- Ni₄MgO₈ [R3̄m]: r2SCAN+U largest local moment 1.71 μB, magnetic polarization J 0.00 T, energy gain of the FM state over the most stable alternative spin configuration -4 meV per magnetic atom
- BaMn2O(PO4)2 [C2]: r2SCAN+U (remark: the magnetic order is undecided) largest local moment 3.26 μB, magnetic polarization J 0.50 T, energy gain of the FM state over the most stable alternative spin configuration 0.0 meV per magnetic atom
- FeCo4 [I4/m]: r²SCAN largest local moment 2.99 μB, magnetic polarization J 2.20 T, magnitude of the spin polarization at the Fermi level 64 %, energy gain of the FM state over the most stable alternative spin configuration 318 meV per magnetic atom; vs measured: Fe0.2Co0.8 (alloy): saturation moment per atom = 1.95 μB
- Ni₂Sr₅Sb [I4/mcm]: r²SCAN (remark: the magnetic order is undecided) largest local moment 0.05 μB, magnetic polarization J 0.01 T, magnitude of the spin polarization at the Fermi level 3 %
- cubic perovskite strontium chromite [Pm3̄m]: r²SCAN largest local moment 1.59 μB, magnetic polarization J 0.00 T, magnitude of the spin polarization at the Fermi level 0.00 %, energy gain of the FM state over the most stable alternative spin configuration -79 meV per magnetic atom; vs measured: SrCrO3 (tetragonal perovskite, P4/mmm): ordered moment = 0.8 μB (for Cr, minority tetragonal phase)
- Pt₂CeB₂C [I4/mmm]: r2SCAN+rVV10 largest local moment 0.80 μB, magnetic polarization J 0.00 T, magnitude of the spin polarization at the Fermi level 0.00 %, energy gain of the FM state over the most stable alternative spin configuration -6 meV per magnetic atom
- NiFe₃Dy₂ [R3̄m]: r²SCAN (remark: 4f moments left out) largest local moment 2.63 μB, magnetic polarization J 0.76 T, magnitude of the spin polarization at the Fermi level 51 %, energy gain of the FM state over the most stable alternative spin configuration 62 meV per magnetic atom
- HfAmBa₂O₆ [P4/mmm]: r²SCAN largest local moment 4.48 μB, magnetic polarization J 0.00 T
- MnBiCa₂O₆ [P2₁/c]: r²SCAN largest local moment 2.65 μB, magnetic polarization J 0.00 T, magnitude of the spin polarization at the Fermi level 0.00 %, energy gain of the FM state over the most stable alternative spin configuration -17 meV per magnetic atom
- InCrB₂O₆ [R3̄]: r2SCAN+U (remark: the magnetic order is undecided) largest local moment 2.47 μB, magnetic polarization J 0.37 T, energy gain of the FM state over the most stable alternative spin configuration 0.0 meV per magnetic atom
- Cr₂Hf₂C₃ [C2/m]: r²SCAN largest local moment 1.23 μB, magnetic polarization J 0.00 T, magnitude of the spin polarization at the Fermi level 0.00 %, energy gain of the FM state over the most stable alternative spin configuration -31 meV per magnetic atom
- cubic antiperovskite AuCa₃N: r²SCAN (remark: the magnetic order is undecided) largest local moment 0.05 μB, magnetic polarization J 0.04 T, magnitude of the spin polarization at the Fermi level 1 %
- K2NiF4-type MnSr₂O₄: r2SCAN+U largest local moment 2.55 μB, magnetic polarization J 0.00 T, energy gain of the FM state over the most stable alternative spin configuration -57 meV per magnetic atom; vs measured: ordered moment = 2.42 μB (K2NiF4 type, for Mn, along c, neutron diffraction)
- ZnFeCrO4 [Imma]: r²SCAN (remark: the magnetic order is undecided) largest local moment 3.91 μB, magnetic polarization J 0.32 T, energy gain of the FM state over the most stable alternative spin configuration -63 meV per magnetic atom
- Ti₂BaAs₂O [P4/mmm]: r²SCAN largest local moment 0.44 μB, magnetic polarization J 0.00 T, magnitude of the spin polarization at the Fermi level 0.00 %, energy gain of the FM state over the most stable alternative spin configuration -25 meV per magnetic atom
- Li2Ni3F8 [P4332]: r2SCAN+U (remark: the magnetic order is undecided) largest local moment 1.74 μB, magnetic polarization J 0.48 T, energy gain of the FM state over the most stable alternative spin configuration 0.0 meV per magnetic atom
- Sm-124 (Cu₄SmBa₂O₈): r²SCAN (remark: 4f moments left out) largest local moment 0.48 μB, magnetic polarization J 0.00 T, magnitude of the spin polarization at the Fermi level 0.00 %, energy gain of the FM state over the most stable alternative spin configuration -46 meV per magnetic atom
- Be₂Ru [P6₃/mmc]: r²SCAN (remark: the magnetic order is undecided) largest local moment 0.35 μB, magnetic polarization J 0.14 T, magnitude of the spin polarization at the Fermi level 17 %, energy gain of the FM state over the most stable alternative spin configuration 2 meV per magnetic atom
- Cr₅Si [Cmmm]: r²SCAN largest local moment 2.23 μB, magnetic polarization J 0.00 T, magnitude of the spin polarization at the Fermi level 0.00 %, energy gain of the FM state over the most stable alternative spin configuration -115 meV per magnetic atom
- VS (vanadium monosulfide) [P6₃/mmc]: r²SCAN largest local moment 2.22 μB, magnetic polarization J 0.00 T, energy gain of the FM state over the most stable alternative spin configuration -354 meV per magnetic atom
- rhombohedral perovskite CuLaO₃: r²SCAN largest local moment 0.71 μB, magnetic polarization J 0.00 T, energy gain of the FM state over the most stable alternative spin configuration -90 meV per magnetic atom
- Fe₃Ta₂Ge [P6₃/mmc]: r²SCAN largest local moment 2.28 μB, magnetic polarization J 0.00 T, magnitude of the spin polarization at the Fermi level 0.00 %, energy gain of the FM state over the most stable alternative spin configuration -17 meV per magnetic atom
- Ga₃Ru₄Sc [Im3̄m]: r²SCAN (remark: the magnetic order is undecided) largest local moment 0.23 μB, magnetic polarization J 0.09 T, magnitude of the spin polarization at the Fermi level 18 %, energy gain of the FM state over the most stable alternative spin configuration 2 meV per magnetic atom
- Fe₂ThSi₂ [I4/mmm]: r2SCAN+rVV10 largest local moment 1.70 μB, magnetic polarization J 0.00 T, magnitude of the spin polarization at the Fermi level 0.00 %, energy gain of the FM state over the most stable alternative spin configuration -45 meV per magnetic atom
- Sr₂VO₉P₂ [Cc]: r2SCAN+U (remark: the magnetic order is undecided) largest local moment 0.75 μB, magnetic polarization J 0.07 T, energy gain of the FM state over the most stable alternative spin configuration 0.0 meV per magnetic atom
- SrCuS₂O₆ [C2/c]: r2SCAN+U largest local moment 0.72 μB, magnetic polarization J 0.00 T, energy gain of the FM state over the most stable alternative spin configuration -2 meV per magnetic atom
- alpha-trititanium pentoxide: r²SCAN largest local moment 0.52 μB, magnetic polarization J 0.25 T, magnitude of the spin polarization at the Fermi level 100 %, energy gain of the FM state over the most stable alternative spin configuration 5 meV per magnetic atom
- Co₃O₅B [Pbam]: r2SCAN+U largest local moment 2.57 μB, magnetic polarization J 0.42 T, energy gain of the FM state over the most stable alternative spin configuration -18 meV per magnetic atom; vs measured: ordered moment = 3.8 μB (for Co, the largest of four cobalt sites, at a low temperature, by neutron diffraction)
- FeCaNa₃O₄ [P1̄]: r2SCAN+U largest local moment 3.70 μB, magnetic polarization J 0.00 T, energy gain of the FM state over the most stable alternative spin configuration -4 meV per magnetic atom
- Ta₃FeS₆ [P6₃22]: r2SCAN+rVV10 largest local moment 3.19 μB, magnetic polarization J 0.00 T, magnitude of the spin polarization at the Fermi level 0.00 %, energy gain of the FM state over the most stable alternative spin configuration -148 meV per magnetic atom
- Tm₃Sb [P4₂/n]: r²SCAN (remark: 4f moments left out; the magnetic order is undecided) largest local moment 0.15 μB, magnetic polarization J 0.07 T, magnitude of the spin polarization at the Fermi level 2 %
- Ta₂TiSe₄ [C2/m]: r2SCAN+rVV10 (remark: the magnetic order is undecided) largest local moment 1.01 μB, magnetic polarization J 0.11 T, magnitude of the spin polarization at the Fermi level 33 %, energy gain of the FM state over the most stable alternative spin configuration 5 meV per magnetic atom